Simulation summary

We ran DFT (PBE) on trigonal diyttrium dioxide sulfide and found that its lattice constant a is 3.804 Å, its c-axis lattice parameter is 6.619 Å, its mass density is 4.842 g cm⁻³, its mean nearest-neighbor separation is 2.394 Å and its closest atom–atom distance is 2.272 Å. Measurements on it find a = 3.79, c = 6.596 Å and a density of 4.9 g/cm³ (hexagonal).

When C substituting for N in rock-salt TiN (Fm-3m) (1 in 16) is calculated with DFT (PBE), the lattice constant a is 4.254 Å, the mean distance between the dopant and its 6 nearest neighbours is 2.109 Å and the relative variation of the volume per atom is 0.341 %.

When Sc3BTl (Pm-3m) is calculated with DFT (PBEsol), the lattice constant a is 4.635 Å, the mass density is 5.838 g cm⁻³, the mean nearest-neighbor separation is 2.509 Å and the mean bond length at the Tl site for 12-fold coordination is 3.277 Å. In the lab, it shows a = 4.52 Å (diffraction).

We ran PBE+D3(BJ) on MoS₆W₂ (Cm) and found that its lattice constant a is 12.18 Å, its lattice constant b is 3.156 Å, its c-axis lattice parameter is 9.452 Å, its mass density is 6.994 g cm⁻³, its mean nearest-neighbor separation is 2.403 Å and its angle between the a and c axes of the conventional cell is 120.9 deg.

We ran DFT (r2SCAN) on N₄Ta₃W (Imm2) and found that its lattice constant a is 2.930 Å, its lattice constant b is 11.51 Å, its c-axis lattice parameter is 5.058 Å, its mass density is 15.24 g cm⁻³, its mean nearest-neighbor separation is 2.212 Å and its closest atom–atom distance is 2.206 Å.

We ran DFT (PBEsol) on Hf4Nb2CN5 (P3m1) and found that its lattice constant a is 3.169 Å and its c-axis lattice parameter is 15.49 Å.

We ran DFT (PBEsol) on a Cd-on-Ga substitution in calcite-type gallium orthoborate (1-in-8 replacement) and found that its lattice constant a is 4.629 Å, its c-axis lattice parameter is 14.47 Å, its mean distance between the dopant and its 6 nearest neighbours is 2.205 Å and its relative variation of the volume per atom is 3.856 %.

We ran DFT (PBEsol) on a F-on-O substitution (site 4 of 4) in mullite-type Al₄Bi₂O₉ (1-in-18 replacement) and found that its lattice constant a is 7.675 Å, its lattice constant b is 8.154 Å, its c-axis lattice parameter is 5.739 Å, its mean distance between the dopant and its 2 nearest neighbours is 1.868 Å and its relative variation of the volume per atom is 0.338 %.

We ran DFT (PBEsol) on NaCl-type cadmium monosulfide and found that its lattice constant a is 5.406 Å. Experiment gives it a = 5.464 Å (powder).

We ran DFT (PBE) on InMg₂Sn (Cmmm) and found that its lattice constant a is 6.571 Å, its lattice constant b is 8.662 Å and its c-axis lattice parameter is 3.361 Å.

We ran r2SCAN+rVV10 on Mo₂S₈TaW (Pmm2) and found that its lattice constant a is 3.217 Å, its lattice constant b is 12.30 Å and its c-axis lattice parameter is 5.574 Å.

When antiperovskite Y3TlC (Pm-3m) is calculated with DFT (PBEsol), the lattice constant a is 4.861 Å.

We ran DFT (r2SCAN) on MgCd2S3 (Pmn21) and found that its lattice constant a is 4.105 Å, its lattice constant b is 12.33 Å, its c-axis lattice parameter is 5.797 Å, its mass density is 3.909 g cm⁻³, its mean nearest-neighbor separation is 2.493 Å and its closest atom–atom distance is 2.444 Å.

We ran DFT (PBE) on ordered Zr₀.₂₅Ti₀.₇₅O₂ (P1) and found that its lattice constant a is 4.934 Å, its lattice constant b is 4.952 Å and its c-axis lattice parameter is 5.297 Å.

When a Sn-on-Al substitution in Al₂CoRu (Fm3̄m) (1-in-16 replacement) is calculated with DFT (PBEsol), the lattice constant a is 5.846 Å, the mean distance between the dopant and its 8 nearest neighbours is 2.570 Å and the relative variation of the volume per atom is 1.692 %.

We ran DFT (PBEsol) on BaBiNa (P6̄2m) and found that its lattice constant a is 8.560 Å, its c-axis lattice parameter is 5.102 Å, its mass density is 5.682 g cm⁻³, its mean nearest-neighbor separation is 3.389 Å and its closest atom–atom distance is 3.280 Å. Experiment gives it a = 8.591, c = 5.091 Å (diffraction).